Calculated properties

Calculations on O3-LiNiO2 with DFT-PBEsol yield an electronic density of states at the Fermi level N(EF) of 0.557 states/eV per atom, a spin polarization ratio near the Fermi energy of 100 % and a largest atomic spin magnetic moment of 0.736 μB. With DFT-PBEsol, we obtain for F3HgPb [R3c] a lattice constant a of 6.656 Å, a unit cell dimension c of 13.42 Å, a volumetric mass density of 8.994 g/cm^3 and a nearest-neighbor distance averaged over all atoms of 2.416 Å. Calculations on AgBrIK [R3m] (at 1 gigapascals) with HSE06@PBE yield a theoretical band gap of 3.29 eV. With DFT-PBE, we obtain for Al8BaSr [Cmmm] (+0.8% uniaxial deformation along [100]) (remark: without LO-TO splitting) a highest phonon wavenumber at q = 0 (without LO–TO splitting) of 350 1/cm. With RPBE+D3, we obtain for Au4BaP2 [R-3m] (remark: doubtful: it includes the strain energy of another functional's geometry) an enthalpy of formation of -0.25 eV atom⁻¹. Calculations on ZnSnO3 [C2/m] (+3% uniaxial strain along [001]) with DFT (LDA) yield a lattice constant a of 12.57 Å, a lattice parameter b of 3.210 Å, a unit cell dimension c of 6.164 Å, a volumetric mass density of 6.416 g/cm^3, a nearest-neighbor distance averaged over all atoms of 1.944 Å and a min. Zn–1NN distance of 1.897 Å. With DFT-PBE, we obtain for Ga3O6Sc [Cm] ((001) biaxial strain, ε∥ = -3.6%, ε⊥ = 0) (remark: doubtful) a hole effective mass mh* harmonically averaged over directions of 3.447 m₀. Calculations on MoS2Se2W [Cm] (under biaxial strain of -0.75% in the (100) plane) with r2SCAN+D3(BJ) yield a hole effective mass mh* harmonically averaged over directions of 0.822 m₀, an energy relative to the unstrained structure of 1.896 meV/atom and an average of the two in-plane principal stresses (tension taken as positive) of -2.011 GPa. Calculations on MgZnTe2 [P-4m2] (+3% biaxial strain in the (001) plane) with DFT-PBE yield a theoretical band gap of 1.27 eV. With PBE+D3(BJ), we obtain for Ti4S3Se3Te2 [Pm] (on the lattice of Mo4S3Se3Te2) a nearest-neighbor distance averaged over all atoms of 2.484 Å and an average distance from the Ti site to its 6 nearest neighbors of 2.543 Å. When Ag2O (Pn-3m) is measured, the volume is 17.50 Å³/atom (diffraction). Calculations on cubic Ag2O [Pn-3m] with DFT-PBEsol yield a cell volume per atom of 17.5 Å^3/atom. Calculations on As2B3P [Imm2] with GW (G0W0@PBE) yield a theoretical band gap of 1.82 eV.